Calculated properties

Crystal & Symmetry & System & Theory & Remark & Result & experiment \\
\hline
O$_{4}$WZr & Pc & - & vdW-DF-cx & doubtful: it includes the strain energy of another functional's geometry & enthalpy of formation -2.72 eV per atom & - \\
fcc Ni & - & (111)-oriented surface, 13.8 Å thick layer & MACE-MPA-0 (machine-learned potential) & - & surface energy σ 2.61 J/m² & Ni (Fm-3m): mean surface energy 1.86 J/m² \\
LuRbSe$_{2}$ & R$\bar{3}$m & barium on the rubidium site, 1 out of 7 & revTPSS & - & calculated largest eigenvalue gap in the neighborhood of the Fermi level 1.951 eV; calculated ε(lowest unoccupied) − ε(highest occupied) 0.000 eV & - \\
HfSSe & C2/m & freestanding sheet, 3-layer-thick film & r²SCAN+D3(BJ) & - & average electron effective mass 0.37 mₑ & - \\
hexagonal close-packed Ru & - & - & r2SCAN & - & density of states N(E) averaged over approximately E$_{F}$ ± 0.2 eV 0.773 states/eV per atom & - \\
AlAsGa$_{2}$P$_{2}$ & Imm2 & (010)-oriented surface, 7.8 Å thick layer & PET-OMat-S (machine-learned potential) & - & surface energy σ 0.72 J/m² & - \\
BMoW & P3m1 & neutral vacancy on the boron sublattice, simulation box of 27 atoms & PBEsol & - & density of states N(E) averaged over approximately E$_{F}$ ± 0.4 eV 0.502 states/eV per atom & - \\
Ga$_{8}$S$_{3}$Se$_{5}$ & P3m1 & neutral copper interstitial, vs. pure elements, 48 atoms/cell & rVV10 & - & defect formation enthalpy ΔH$_{f}$ 1.78 eV & - \\
vacancy-ordered double perovskite Cl$_{6}$Rb$_{2}$Ti & Fm$\bar{3}$m & (111)-oriented surface, 17.7 Å thick layer & HSE06 & - & CBM depth below vacuum 4.11 eV & - \\
2H-MoTe2 & P63/mmc & - & r2SCAN & - & directionally averaged hole effective mass (harmonic mean) 1.357 mₑ & - \\
β-N$_{4}$Si$_{3}$ & - & (0001)-oriented surface, 5.8 Å thick layer & PBE+D3 & - & CBM depth below vacuum 3.91 eV & N4Si3 (amorphous): electron affinity 2.1 eV \\
Mg$_{4}$O$_{8}$PbSn & F$\bar{4}$3m & neutral vacancy on the magnesium sublattice, vs. pure elements, 28 atoms/cell & MACE-MPA-0 (machine-learned potential) & - & defect formation enthalpy ΔH$_{f}$ 8.48 eV & - \\
InP & P4/nmm & freestanding sheet, 4-layer-thick film & PBE+D3 & doubtful & electronic density of states at the Fermi level N(E$_{F}$) 0.234 states/eV per atom & - \\
In3Ga5As8 & Amm2 & neutral Ga vacancy (site 3 of 3), 32-atom cell, from the pure elements & PBEsol & doubtful: it includes the strain energy of another functional's geometry & defect formation enthalpy ΔH$_{f}$ 2.93 eV & - \\
marcasite FeTe$_{2}$ & - & - & SevenNet-l3i5 (machine-learned potential) & - & enthalpy of formation -0.22 eV per atom & formation enthalpy -17.3 kcal/mol (ε, 298 K) \\
Cr3Si-type Mo$_{3}$Os & - & neutral vacancy on the molybdenum sublattice, 32-atom supercell, Mo-rich conditions & r2SCAN & - & defect formation enthalpy ΔH$_{f}$ 2.47 eV & - \\
CuI & P3m1 & freestanding sheet, thickness 1 layer & PBE+D3(BJ) & - & directionally averaged hole effective mass (harmonic mean) 0.520 mₑ & - \\
rutile TiO2 & P42/mnm & (110) surface, 9.7 Å film & PBEsol+U & - & valence band maximum below the vacuum level 7.20 eV & ionisation energy 8.2 eV ((110) face) \\
AlBNP & P3m1 & Ge substituting for Al, 1 in 9 & LDA & doubtful & total spin magnetic moment of the cell 0.000 Bohr magnetons; largest on-site spin moment 0.000 Bohr magnetons & - \\
AlGa$_{2}$N$_{3}$ & Cm & - & PBEsol & - & calculated largest eigenvalue gap in the neighborhood of the Fermi level 2.526 eV; calculated ε(lowest unoccupied) − ε(highest occupied) 2.526 eV & AlGa2N3 (alloy, P63mc): band gap 4.09 eV (film, photoluminescence peak) \\
AlIn$_{3}$ & I4/mmm & - & PBE & doubtful: it includes the strain energy of another functional's geometry & ΔH$_{mix}$ from the I4/mmm end members In and Al 119.3 meV/atom & - \\
FePd & P$\bar{6}$m2 & - & MEAM (force field) & - & elastic stiffness constant C$_{44}$ 29.72 GPa; isotropic Poisson ratio (VRH) 0.381; aggregate compressional wave velocity V$_{P}$ 4.843 km/s; isotropic aggregate V$_{S}$ 2.125 km/s; Debye temperature (elastic) 298.8 K & - \\
Be$_{2}$Na$_{2}$O$_{3}$ & P2$_{1}$/c & (001)-oriented surface, 9.8 Å thick layer & r²SCAN+D3(BJ) & - & calculated band gap E$_{g}$ 3.75 eV & - \\
NiRuSi$_{4}$ & R$\bar{3}$m & (11$\bar{2}$0)-oriented surface, 5.8 Å thick layer & PBEsol & - & surface energy σ 1.54 J/m² & - \\
rhombohedral Bi$_{2}$Se$_{3}$ & - & freestanding sheet, 2-layer-thick film & LDA & - & CBM depth below vacuum 5.16 eV & - \\
AlGa$_{2}$InS$_{6}$ & R3 & - & PBEsol & - & directionally averaged hole effective mass (harmonic mean) 0.606 mₑ; Voigt–Reuss–Hill shear modulus 34.66 GPa; Young's modulus (Voigt–Reuss–Hill average) 92.66 GPa; Γ-point frequency of the computational cell's topmost phonon branch 377.0 1/cm; mixing enthalpy with respect to R3c InGaS$_{3}$ and R3c AlGaS$_{3}$ 1.581 meV/atom; isotropic Poisson ratio (VRH) 0.337 & - \\
C$_{3}$N$_{3}$NbTa$_{5}$ & Amm2 & (010)-oriented surface, 4.5 Å thick layer & PBEsol & - & density of states N(E) averaged over approximately E$_{F}$ ± 0.2 eV 0.901 states/eV per atom & - \\
SrCaHfSnO6 & I-4 & - & PW91 & doubtful: it includes the strain energy of another functional's geometry & mixing enthalpy with respect to I4/m Sr$_{2}$HfSnO$_{6}$ and I4/m Ca$_{2}$HfSnO$_{6}$ 0.823 meV/atom & - \\
Nb$_{2}$O$_{5}$ & Pmmn & (010)-oriented surface, 19.3 Å thick layer & rSCAN & - & calculated lowest direct band-gap energy E$_{dir}$ 2.155 eV & bulk Nb2O5 (orthorhombic, Pbam): band gap 3.5 eV \\
H$_{6}$MgSr$_{2}$ & P$\bar{3}$m1 & (10$\bar{1}$0)-oriented surface, 9.4 Å thick layer & PBE & - & CBM depth below vacuum 1.22 eV & - \\
CoNi$_{2}$Si$_{6}$ & P$\bar{3}$m1 & - & LDA & doubtful: it includes the strain energy of another functional's geometry & enthalpy of formation -0.45 eV per atom & - \\
CNb$_{2}$S$_{2}$ & - & antimony on the sulfur site in a sheet, x_Sb = 12.5% & PBEsol & - & thickness d from the bottommost to the topmost atom 6.156 angstrom; average nearest-neighbor distance at the 3-coordinate dopant site 2.896 angstrom; relative variation of the area per atom -0.199 % & - \\